Simulation summary

formula  space group  system  method  calculated band-gap energy [eV]  experiment
TiMo2  -  (110) film, about 11 Å thick, with Al for the outermost Ti  HSE12s+SOC  0.00  -
Sn₃SiO₈  P3m1  -  HSE12s  4.29  -
L12 NbRu3  Pm-3m  (311) surface, 3.5 Å film  r2SCAN  0.00  bulk NbRu3 (phase not stated): band gap = 0 eV (a metal, no gap)
NaLi₄NBr₂  R3̄m  -  LDA  1.41  -
Co₅GeSi₄  P4/m  (110) surface plane, slab thickness = 18.1 Å  r2SCAN  0.00  -
Mg₄ZnSTeSe₃  P1  -  HSE06  3.25  -
TaNb₃Ir₅  Imm2  -  LDA  0.00  -
NbSn₂Se₃S₃  Cm  -  r2SCAN-L  0.00  -
Ba₅Bi₂O₂  C2/m  (001) surface plane, slab thickness = 15.5 Å  PBEsol  0.71  -
CaZn₃Al  I4mm  (100) surface plane, slab thickness = 10.4 Å  HSEsol  0.00  -
Fr5HF4  I4/m  (100) surface, 9.7 Å film  HSE12+SOC  3.11  -
MgIr₂O₆  P4₂/mnm  (001) surface plane, slab thickness = 4.6 Å  HSE06  0.00  -
VCo2NiSi5  P3m1  (11-20) surface, 7.5 Å film  vdW-DF-C09  0.00  -
Sn₂CdHgSe₄  Pm  -  SCAN0  1.60  -
Cd₂HgMg₂S₄Se  Imm2  -  PBEsol  0.00  -
SrMgAg  -  (100)-oriented film, approximately 8 Å thick, indexed in the ordered unit cell, with Au on the outermost Ag sites  HSE06  0.00  -
Li₂AlGaSe₄  Pc  -  PBE0  4.14  -
Sr2BiSbO2Te3  Cm  -  ωB97X  5.27  -
Cd₅STe₄  Imm2  (100) surface plane, slab thickness = 4.5 Å  WC  2.22  -
HfPd₂Au  P4/mmm  (110) surface plane, slab thickness = 7.3 Å  BLYP  0.00  -
Cs₂Pb₂I₃Br₃  Pmc2₁  -  HSE06  3.42  Cs2Pb2I3Br3 (alloy, Pnma): band gap = 2.17 eV (film, 295 K, optical absorption)
Ca₄In₂Ga₂PN₃  I4mm  -  PBEsol  0.00  -
MgAg₂SiTe₄  I4̄2m  -  DD-RSH-CAM  1.39  -
Pt2PdIn4  -  (10-11) film, about 7 Å thick (on the ordered crystal's own axes), with Al for the outermost In  HSE06  0.00  -